formula & space group & case & method & remark & magnetic moment [μB per atom] & observed \\
\hline
Ba$_{2}$SrFeSn$_{2}$O$_{9}$ & P3m1, trigonal & - & HSE06 & - & 0.27 & - \\
Ag2FeSnSe4 & Pmn21 & - & HSE06 & not the ground state & 0.50 & - \\
MnCoGe & P$\bar{6}$2m, hexagonal & - & PBEsol & - & 1.27 & MnCoGe (Pnma): saturation moment per atom = 1.387 μB (polycrystal, 5 K, SQUID magnetometry) \\
BaVS3 & Cmc21 & (110) surface, 5.7 Å film & PBEsol & - & 0.10 & - \\